Computed values

DFT (PBEsol) gives BeFe₂V (Fm3̄m) a magnetic moment per atom of 0.20 μ_B/atom. PW91 gives AlGaO₃ (R3c) (+1% biaxial strain in the (0001) plane, other dimensions held) a CBM effective mass of 0.33 m₀. PET-OMat-S (machine-learned potential) predicts that Al₃Co₃NbTi (P4̄m2) has a lowest Γ-point phonon frequency excluding acoustic modes (imaginary reported as negative) of 104.0 cm^-1. DFT (PBEsol) predicts that CaV₂O₆ (calcium metavanadate) (C2/m) (+1% uniaxial strain along [001]) (remark: doubtful) has a unit-cell parameter a of 10.32 Å. Experiment gives CaV2O6 (C2/m) a = 10.049, b = 3.671, c = 7.033 Å (powder XRD, on the paper's own axes).